Formula	Symmetry	Case	Method	Volume [Å^3/atom]	measured
Hf₃P₂S₃	C2/m	-	r2SCAN+rVV10	20.0	-
MnAl₃Ge	Imm2	-	r²SCAN	16.4	-
Cu₄MgO₃	P2/c	-	r²SCAN	12.0	-
Mn₂Co₃Ge	R-3m	-	r²SCAN	12.9	-
MgAs2O6	P-31m	-	r2SCAN+rVV10	9.9	-
ZrFeP	Pnma	-	r²SCAN	14.5	-
La3SbO3	C2/m	-	r2SCANh	22.1	volume = 22.02 Å³/atom (293 K, diffraction)
copper disulfide (CuS₂)	Pnma	-	r2SCAN+rVV10	16.6	CuS2 (P21): volume = 15.46 Å³/atom (293 K, diffraction)
bismuth vanadate (BiVO₄)	P2₁/m	-	r²SCAN	12.6	BiVO4 (Pbcn): volume = 13.44 Å³/atom (diffraction)
Cu₂TaO₄	P-1	-	r²SCAN	13.2	-
KBaMnFeVO₅(PO₄)	C2/m	-	r2SCAN+U	14.6	-
AuGe₂SiAs₃	R3m	-	r2SCAN+rVV10	22.4	-
Ti₂O₃(SO₄)	Cccm	-	r²SCAN	13.0	-
YAu₄P₂F	P1	-	r2SCAN+rVV10	18.4	-
CrAu₇Bi	P4mm	-	r²SCAN	20.1	-
Hf₂TaC₂N	P6₃mc	-	r²SCAN	11.7	-
Ba₂Ge	P-62m	-	r²SCAN	38.7	Ba2Ge (Pnma): volume = 38.42 Å³/atom (diffraction)
Co₃Si	Cmcm	-	GGA-PBEsol	10.3	-
NiSi₂Sb	P2₁/m	-	r2SCAN+rVV10	17.7	-
Bi2Fe2O5	P-3	-	r2SCAN+U+rVV10	13.9	-
YCuNiS₄	Fmmm	-	r2SCAN+rVV10	18.5	-
NiZrWN₄	Cmcm	-	r²SCAN	12.6	-
YBiHfO5	P21	no spin	r2SCAN+rVV10	14.0	-
SbB2O2F5	P-1	-	r²SCAN	13.5	-